Computed values

Crystal & Symmetry & System & Functional & Remark & Result & experimental value \\
\hline
ordered In$_{0.5}$Ga$_{0.5}$N & R$\bar{3}$m & - & GGA-PBE & - & VRH shear modulus G 54.97 GPa; E$_{VRH}$ 149.6 GPa; elastic stiffness coefficient c$_{11}$ 270.8 GPa; elastic stiffness coefficient c$_{12}$ 179.9 GPa; elastic stiffness coefficient c$_{13}$ 80.97 GPa & - \\
Ta$_5$ZrC$_6$ & P$\bar{3}$m1 & - & r²SCAN & - & N(E) within ~0.4 eV of E$_F$ 0.287 states/eV per atom & - \\
S & P3221 & -0.75% biaxial strain in the (0001) plane & PBEsol+D3 & - & theoretical band gap E$_g$ 1.5 eV & unstrained S (Fddd): band gap = 2.5 eV \\
AlFeNAs & P3m1 & - & GGA-PBE & not the ground state & atomic volume 16 Å³/atom & - \\
AlInAsP & Pmm2 & +1% uniaxial strain along [100] & GGA-PBEsol & - & strain energy per atom 0.719 meV/atom; uniaxial stress (+ tensile, − compressive) 0.938 GPa & - \\
orthorhombic tridymite (SiO$_2$) & C222$_1$ & +2% biaxial strain in the (001) plane & PBE+D3(BJ) & - & theoretical direct gap E$_g$,dir 5.918 eV & unstrained SiO2 (P42/mnm): optical gap = 8.75 eV (single crystal, 290 K, optical absorption threshold) \\
ordered In$_{0.75}$Ga$_{0.25}$Se & P3m1 & - & MACE-MPA-0+D3(BJ) (machine-learned potential) & without LO-TO splitting & highest phonon wavenumber at q = 0 (without LO–TO splitting) 252 cm⁻¹ & - \\
Au$_4$Zr & Pnma & +2.25% shear strain between [100] and [010] & GGA-PBE & - & N(E) within ~0.4 eV of E$_F$ 0.335 states/eV per atom; strain energy per atom 0.791 meV/atom; σ$_{shear}$ 0.638 GPa & - \\
ordered Sn$_{2.5}$Ge$_{0.5}$C$_2$ & R3m & at 2.5 GPa & GGA-PBEsol & - & volume strain ε$_V$ -3.447 % & - \\
MoNb & R$\bar{3}$m & - & RPBE & - & atomic volume 18 Å³/atom & - \\
InSc$_2$Y$_3$N$_6$ & Cm & -2.25% biaxial strain in the (010) plane, other dimensions held & PET-OMat-S (machine-learned potential) & - & strain energy per atom 17.98 meV/atom; direction-averaged in-plane stress σ$_{ip}$ (positive for tension) -9.979 GPa & - \\
Co$_3$BiLi$_4$O$_8$ & C2/m & - & PBE+U & - & atomic volume 10 Å³/atom & - \\
ReW$_2$NbS$_8$ & Pmm2 & - & LDA & - & harmonic average of the effective mass of holes over crystal directions 0.740 m₀ & - \\
Zr$_2$PbSrO$_6$ & Pmm2 & at 2.5 GPa & GGA-PBE & - & atomic volume 15 Å³/atom & - \\
SiC & R-3m & - & GGA-PBE & - & minimum optical phonon frequency ω$_{min}$ at the Γ point (imaginary modes negative) 199.3 cm⁻¹ & - \\
SnAgLi$_2$ & F$\bar{4}$3m & - & PW91 & - & atomic volume 18 Å³/atom & volume = 17.58 Å³/atom (diffraction) \\
BaRhAgAs2 & I-4m2 & -1.5% biaxial strain in the (001) plane & GGA-PBE & doubtful & (001) out-of-plane strain 2.807 % & - \\
rock-salt AgCl & - & +1.6% biaxial strain in the (111) plane & GFN1-xTB (tight binding) & without LO-TO splitting & highest phonon wavenumber at q = 0 (without LO–TO splitting) 129 cm⁻¹ & unstrained AgCl (Fm-3m): highest zone-centre phonon = 119 cm⁻¹ (25 K, far-infrared reflection) \\
Ti$_2$N$_2$S & Cmc2$_1$ & - & GGA-PBE & doubtful & harmonic average of the effective mass of holes over crystal directions 1.566 m₀ & - \\
HfSn3O8 & Cmmm & - & SevenNet-0 (machine-learned potential) & - & atomic volume 13 Å³/atom & - \\
Nb$_3$Ti$_2$N$_5$ & P$\bar{6}$m2 & - & r²SCAN & - & atomic volume 11 Å³/atom & - \\
YNbO4 & P-4m2 & at 6 GPa & revPBE & - & theoretical band gap E$_g$ 1.6 eV & YNbO4 (monoclinic fergusonite, C2/c) at ambient pressure: band gap = 4.55 eV (powder, UV-vis diffuse reflectance) \\
NiPtFe$_2$ & P2/m & -1.5% uniaxial strain along [010] & WC & - & N(E) within ~0.2 eV of E$_F$ 0.859 states/eV per atom; spin polarisation of the electronic states near the Fermi level -58.20 %; largest atomic spin magnetic moment 2.859 μ_B & - \\
Cs4HfTiCl12 & R-3m & - & GGA-PBEsol & - & ΔH$_f$ -2.0 eV per atom & - \\